Calculated properties

Formula & Space group & Case & Theory & Magnetic moment per atom [μ_B/atom] & lab value \\
\hline
RuCuCo & P3m1, #156 & - & GGA-PBE & 0.00 & - \\
Co & Fd-3m & - & r2SCAN meta-GGA & 1.85 & Co (phase not stated): saturation moment per atom 1.72 μB (at absolute zero) \\
NaMnBi & P4/nmm, #129 & - & PW91 & 0.00 & - \\
WTiS$_3$Te & P3m1, #156 & - & PBE+D3(BJ) & 0.02 & - \\
ZnCo3C & Pm-3m & on the lattice of MgCo3C & DFT-LDA & 0.17 & - \\
Co$_2$PdNi$_3$ & P3m1, #156 & (0001)-plane biaxial strain: -3% & GGA-PBEsol & 0.92 & - \\
stannite-type copper manganese tin sulfide & - & - & HSEsol & 0.62 & saturation moment per atom 0.5875 μB (in a saturating field, 1.4 K, vibrating-sample magnetometry) \\
MgMnTi$_2$O$_6$ & R3, #146 & - & r2SCAN meta-GGA & 0.00 & - \\
Fe$_2$Co$_2$MnNi & P4/mmm, #123 & - & GGA-PBE & 2.19 & - \\
SrPbCrNbO6 & F-43m & - & r²SCANh & 0.30 & - \\
BiFe2CoO6 & P21/c & - & r2SCAN meta-GGA & 0.00 & - \\
ZnFe$_2$S$_4$ & Fd$\bar{3}$m, #227 & - & GGA-PBE & 0.29 & - \\
monoclinic Cr$_3$Se$_4$ & C2/m, #12 & +1% axial strain in the [010] direction & DFT-LDA & 1.35 & - \\
orthorhombic FeSe & Cmme & -1.5% biaxial strain in the (001) plane & rVV10 & 0.00 & - \\
VSnSe$_4$ & P$\bar{3}$m1, #164 & +1.5% axial strain in the [11$\bar{2}$0] direction & LDA (VWN) & 0.18 & - \\
CoNiGe$_2$ & Pmm2, #25 & fixed CoNiSn$_2$ cell & GGA-PBE & 0.18 & - \\